Within r2SCAN, LiAgGa$_2$Te$_4$ (space group I$\bar{4}$, No. 82) is found to have a V/N of 30.3 Å^3/atom.

Within rVV10, ScGeSbTe$_4$ (space group R3m, No. 160) (biaxial ε$_∥$ = +3%, (0001) plane) is found to have a V/N of 32.4 Å^3/atom.

AuAlSnS$_4$ (space group I$\bar{4}$, No. 82) was studied in HISS, where its V/N equals 23.5 Å^3/atom.

HfHgS$_2$ (space group R$\bar{3}$m, No. 166) was studied in vdW-DF3-opt1, where its V/N equals 25.6 Å^3/atom.

Within PBEsol, B19 WIr (space group Pmma, No. 51) (biaxial ε$_∥$ = +0.75%, (100) plane) is found to have a V/N of 14.9 Å^3/atom. When unstrained WIr (Pmma) is measured, the volume is 14.78 Å³/atom (diffraction).

InAl3P3As (space group P3m1) was studied in GFN1-xTB (tight binding), where its V/N equals 22.7 Å^3/atom.

RbHS (space group Cmcm, No. 63) (biaxial ε$_∥$ = +2%, (001) plane) was studied in PBEsol, where its V/N equals 25.5 Å^3/atom.

CsK$_2$BiF$_6$ (space group R3, No. 146) was studied in HSE06, where its V/N equals 22.5 Å^3/atom.

ordered Sc$_{0.25}$In$_{0.25}$Al$_{0.5}$N (space group P$\bar{4}$m2, No. 115) (biaxial ε$_∥$ = +1.6%, (001) plane) was studied in HSE06, where its V/N equals 12.7 Å^3/atom.

Within PBEsol, In$_2$GaTe$_2$Se (space group P$\bar{3}$m1, No. 164) is found to have a V/N of 26.0 Å^3/atom.

Hf$_2$N (space group P$\bar{3}$m1, No. 164) was studied in HSEsol, where its V/N equals 15.2 Å^3/atom.

Within SOGGA, TaNbMo2C3 (space group R3m) is found to have a V/N of 11.5 Å^3/atom.

Zr4InB2S (space group P-6m2) was studied in PBEsol, where its V/N equals 17.6 Å^3/atom.

Tl$_2$NiBr$_5$ (space group I4mm, No. 107) was studied in r2SCAN, where its V/N equals 32.3 Å^3/atom.

Within HSE06, Al$_4$CoNi (space group P2/m, No. 10) is found to have a V/N of 12.7 Å^3/atom.

B1 BeTe was studied in MACE-MPA-0 (machine-learned potential), where its V/N equals 18.7 Å^3/atom.

Within PET-OMAD-S (machine-learned potential), ordered In$_{0.8}$Al$_{0.2}$P (space group I$\bar{4}$m2, No. 119) is found to have a V/N of 24.3 Å^3/atom.

Within r2SCAN, NaTlSe2 (space group R3m) is found to have a V/N of 25.8 Å^3/atom.

Al$_2$BP$_2$As (space group I$\bar{4}$m2, No. 119) (-1% axial strain in the [100] direction) was studied in r2SCAN, where its V/N equals 18.0 Å^3/atom.

ordered ZnS$_{0.25}$Se$_{0.5}$Te$_{0.25}$ (space group I$\bar{4}$2m, No. 121) (-3% axial strain in the [001] direction) was studied in r2SCAN+rVV10+SOC, where its V/N equals 22.7 Å^3/atom.

PdZr$_2$ (space group I4/mcm, No. 140) was studied in HSE06, where its V/N equals 20.1 Å^3/atom. Experiment gives PdZr2 (I4/mmm) a volume of 19.87 Å³/atom (diffraction).

MnPd$_2$Ga (space group Fm$\bar{3}$m, No. 225) was studied in HSE06, where its V/N equals 14.9 Å^3/atom.

AgGaSeTe (space group I2$_1$2$_1$2$_1$, No. 24) was studied in PET-OMat-S (machine-learned potential), where its V/N equals 28.7 Å^3/atom.

Within HSE06, AgLi$_2$LaP$_2$ (space group P$\bar{3}$m1, No. 164) is found to have a V/N of 18.1 Å^3/atom.

Within HSE06, HgTe (space group F$\bar{4}$3m, No. 216) is found to have a V/N of 35.4 Å^3/atom. In experiments on it, the volume is 34.01 Å³/atom (diffraction).

Within rev-vdW-DF2, Si$_4$C$_3$Ge (space group Pmm2, No. 25) is found to have a V/N of 12.5 Å^3/atom.

Pd$_2$In$_3$ (space group P$\bar{3}$m1, No. 164) (-1% axial strain in the [11$\bar{2}$0] direction) was studied in HISS, where its V/N equals 19.7 Å^3/atom.

Within r2SCAN, CaZnGa$_2$ (space group Cmcm, No. 63) is found to have a V/N of 19.2 Å^3/atom.

Ta$_2$V$_3$Mn (space group R$\bar{3}$m, No. 166) was studied in SOGGA, where its V/N equals 14.1 Å^3/atom.

Within r2SCAN, Be2SSe (space group P-4m2) (at 1.5 GPa) is found to have a V/N of 15.6 Å^3/atom.

Within r2SCAN, Cu2HgSnTe3Se (space group Cm) is found to have a V/N of 28.8 Å^3/atom.

InGa$_5$P$_6$ (space group R3, No. 146) was studied in r2SCAN, where its V/N equals 21.1 Å^3/atom.